{"formula": "cubic WCaBa2O6", "xc": "DFT (PBEsol)", "remark": "without LO-TO splitting", "highest phonon wavenumber at q = 0 (without LO–TO splitting) [cm^-1]": 836, "observed": "highest zone-centre phonon 838 cm⁻¹ (powder, Raman)"}
{"formula": "tetragonal InNbHf", "sg": "I4mm", "xc": "DFT (PBEsol)", "remark": "without LO-TO splitting", "highest phonon wavenumber at q = 0 (without LO–TO splitting) [cm^-1]": 181}
{"formula": "orthorhombic ordered Mn2Ga0.5Al0.5", "sg": "Cmmm", "xc": "PET-OMat-S (machine-learned potential)", "remark": "without LO-TO splitting", "highest phonon wavenumber at q = 0 (without LO–TO splitting) [cm^-1]": 367}
{"formula": "Co2FeSi", "sg": "Fm-3m", "case": "-3.6% uniaxial strain along [001], other dimensions held", "xc": "HSE06 hybrid DFT", "remark": "without LO-TO splitting", "highest phonon wavenumber at q = 0 (without LO–TO splitting) [cm^-1]": 356}
{"formula": "tetragonal CdAs2", "sg": "I4122", "xc": "r2SCAN meta-GGA", "remark": "without LO-TO splitting", "highest phonon wavenumber at q = 0 (without LO–TO splitting) [cm^-1]": 255}
{"formula": "MnIr2Al", "sg": "Fm-3m", "case": "on the lattice of MnCo2Al", "xc": "DFT (PBEsol)", "remark": "without LO-TO splitting", "highest phonon wavenumber at q = 0 (without LO–TO splitting) [cm^-1]": 447}
{"formula": "rhombohedral VS2", "sg": "R-3m", "case": "in the unit cell of NbS2", "xc": "r2SCAN+rVV10", "remark": "without LO-TO splitting", "highest phonon wavenumber at q = 0 (without LO–TO splitting) [cm^-1]": 353, "observed": "unstrained VS2 (P-3m1): highest zone-centre phonon 390 cm⁻¹ (powder, 5 K, far-infrared absorption in a CsI pellet)"}
{"formula": "MgHgS2", "sg": "P3m1", "case": "+1.5% uniaxial strain along [1-100]", "xc": "HSE06 hybrid DFT", "remark": "without LO-TO splitting", "highest phonon wavenumber at q = 0 (without LO–TO splitting) [cm^-1]": 358}
{"formula": "orthorhombic Zn2MgSrF8", "sg": "Cmmm", "case": "+2.4% biaxial strain parallel to (001), zero out-of-plane strain", "xc": "r2SCAN meta-GGA", "remark": "without LO-TO splitting", "highest phonon wavenumber at q = 0 (without LO–TO splitting) [cm^-1]": 470}
{"formula": "monoclinic ordered InSb0.75P0.25", "sg": "Cm", "xc": "DFT (PBEsol)", "remark": "without LO-TO splitting", "highest phonon wavenumber at q = 0 (without LO–TO splitting) [cm^-1]": 282}
{"formula": "Ca2As2O7", "sg": "P-1", "xc": "DFT (PBEsol)", "remark": "without LO-TO splitting", "highest phonon wavenumber at q = 0 (without LO–TO splitting) [cm^-1]": 866}
{"formula": "Sc3Ni2Zn", "sg": "P4/mmm", "case": "-2.4% biaxial strain in the (100) plane", "xc": "PET-OMat-S (machine-learned potential)", "remark": "without LO-TO splitting", "highest phonon wavenumber at q = 0 (without LO–TO splitting) [cm^-1]": 268}
{"formula": "orthorhombic La2SeO5", "sg": "Aem2", "case": "at a pressure of 2 GPa", "xc": "r2SCAN meta-GGA", "remark": "without LO-TO splitting", "highest phonon wavenumber at q = 0 (without LO–TO splitting) [cm^-1]": 825}
{"formula": "tetragonal GaCd2AgS4", "sg": "I-42m", "xc": "r2SCAN meta-GGA", "remark": "without LO-TO splitting", "highest phonon wavenumber at q = 0 (without LO–TO splitting) [cm^-1]": 338}
{"formula": "triclinic SnK2Se3", "sg": "P-1", "case": "-1.5% (001) biaxial strain", "xc": "DFT (PBEsol)", "remark": "without LO-TO splitting", "highest phonon wavenumber at q = 0 (without LO–TO splitting) [cm^-1]": 260}
{"formula": "rhombohedral Ra4SbP3H4", "sg": "R3m", "xc": "r2SCAN meta-GGA", "remark": "without LO-TO splitting", "highest phonon wavenumber at q = 0 (without LO–TO splitting) [cm^-1]": 2214}
{"formula": "rock-salt CaO", "sg": "Fm-3m", "case": "+3% uniaxial strain along [110]", "xc": "rigid-ion Morse (force field)", "remark": "without LO-TO splitting", "highest phonon wavenumber at q = 0 (without LO–TO splitting) [cm^-1]": 403, "observed": "unstrained CaO (Fm-3m): highest zone-centre phonon 311 cm⁻¹"}
{"formula": "BaPdCuGa", "sg": "R3m", "case": "+1.5% biaxial strain in the (0001) plane", "xc": "PET-OMAD-S (machine-learned potential)", "remark": "without LO-TO splitting", "highest phonon wavenumber at q = 0 (without LO–TO splitting) [cm^-1]": 187}
{"formula": "rhombohedral ordered Cd0.4Zn0.6Se", "sg": "R3m", "xc": "r2SCAN meta-GGA", "remark": "without LO-TO splitting", "highest phonon wavenumber at q = 0 (without LO–TO splitting) [cm^-1]": 235}
{"formula": "SrAsH", "sg": "P21/m", "case": "-1.6% biaxial strain in the (010) plane", "xc": "PET-OMAD-S (machine-learned potential)", "remark": "without LO-TO splitting", "highest phonon wavenumber at q = 0 (without LO–TO splitting) [cm^-1]": 1873}
{"formula": "rhombohedral SnCdRbCsCl6", "sg": "R3", "xc": "DFT (PBEsol)", "remark": "without LO-TO splitting", "highest phonon wavenumber at q = 0 (without LO–TO splitting) [cm^-1]": 260}
{"formula": "Ag5Sn", "sg": "R32", "case": "+1.2% biaxial strain in the (10-10) plane", "xc": "DFT (PBEsol)", "remark": "without LO-TO splitting", "highest phonon wavenumber at q = 0 (without LO–TO splitting) [cm^-1]": 158}
{"formula": "rhombohedral ordered In0.2Ga0.8P", "sg": "R3m", "xc": "DFT (PBEsol)", "remark": "without LO-TO splitting", "highest phonon wavenumber at q = 0 (without LO–TO splitting) [cm^-1]": 382}
{"formula": "monoclinic TeSe2", "sg": "C2", "case": "-0.8% [010] uniaxial strain", "xc": "optPBE-vdW", "remark": "doubtful: it relaxed to a cell whose proportions differ from the given one's by over 8%; without LO-TO splitting", "highest phonon wavenumber at q = 0 (without LO–TO splitting) [cm^-1]": 175}